Computed values

[HSE06+D3] C15 V2Zr (Fd-3m): net magnetization = 0.14 μB/atom
[optB86b-vdW] GaFeCo2 (Fm-3m): net magnetization = 1.25 μB/atom [measured: saturation moment per atom = 1.26 μB]
[optB86b-vdW] Sn3Ce (Pm-3m) (remark: in its own antiferromagnetic order): net magnetization = 0.00 μB/atom
[rev-vdW-DF2] perovskite KCoF3 (Pm-3m) (remark: in its own antiferromagnetic order): net magnetization = 0.00 μB/atom
[vdW-DF3-opt2] CrP4 (C2/c): net magnetization = 0.00 μB/atom
[B3LYP] cubic Laves phase Rh2La: net magnetization = 0.00 μB/atom
[r²SCAN] Mo5Ge3 (P6_3/mcm): net magnetization = 0.10 μB/atom
[PBE+D3] CuF (F-43m): net magnetization = 0.00 μB/atom
[PBE+D3] GdK3F6 (P2_1/c): net magnetization = 0.70 μB/atom
[r²SCAN+rVV10] GdCd4O10B3 (Cm) (remark: in its own antiferromagnetic order): net magnetization = 0.00 μB/atom
[r²SCAN+D4] NiBa3Sb2O9 (P6_3mc) (remark: in its own antiferromagnetic order): net magnetization = 0.00 μB/atom
[GGA-PBE] AlFe3 (Fm-3m): net magnetization = 1.49 μB/atom [measured: saturation moment per atom = 1.3 μB]
[revPBE] C15 Rh2Gd: net magnetization = 2.34 μB/atom [measured: saturation moment per atom = 2.27 μB (cubic Laves)]
[vdW-DF2] PbFeO(BO3) (Pnma) (remark: in its own antiferromagnetic order): net magnetization = 0.00 μB/atom
[r²SCAN+rVV10] CeS (Fm-3m) (remark: in its own antiferromagnetic order): net magnetization = 0.00 μB/atom
[r²SCAN] Heusler Co2TiAl (Fm-3m) (remark: in its own antiferromagnetic order): net magnetization = 0.00 μB/atom [measured: saturation moment per atom = 0.177 μB (L2_1)]
[revTPSS] Ca3Cr2Si3O12 (Ia-3d) (remark: in its own antiferromagnetic order): net magnetization = 0.00 μB/atom
[LAK] V (Im-3m) (remark: in its own antiferromagnetic order): net magnetization = 0.00 μB/atom
[GGA-PBE] C14 Ru2Gd: net magnetization = 2.26 μB/atom [measured: saturation moment per atom = 2.1 μB (MgZn2 type, 0 K)]
[HSEsol] A15 IrCr3 (remark: in its own antiferromagnetic order): net magnetization = 0.00 μB/atom
[revPBE] Mn2ZnO4 (I4_1/amd) (remark: in its own antiferromagnetic order): net magnetization = 0.00 μB/atom
[PBE+D3] C40 TaSi2: net magnetization = 0.00 μB/atom
[rVV10] spinel Ti2LiO4: net magnetization = 0.00 μB/atom
[LDA] IrHo (Pm-3m) (remark: 4f moments left out): net magnetization = 0.00 μB/atom
[LDA] FeKO2 (Pbca) (remark: in its own antiferromagnetic order): net magnetization = 0.00 μB/atom
[AM05] Ni12LaB6 (Cmc2_1): net magnetization = 0.00 μB/atom
[vdW-DF2] GdNO5H2 (P2_1) (remark: in its own antiferromagnetic order): net magnetization = 0.00 μB/atom
[RPBE] 1T-VSe2 (remark: in its own antiferromagnetic order): net magnetization = 0.00 μB/atom
[GGA-PBEsol] B2 RuZr (Pm-3m): net magnetization = 0.00 μB/atom
[PBE0] β-FeSi2: net magnetization = 0.00 μB/atom
[r²SCAN+rVV10] uraninite (UO2) (remark: in its own antiferromagnetic order): net magnetization = 0.00 μB/atom
[LAK] Mn5Si3O12 garnet: net magnetization = 1.15 μB/atom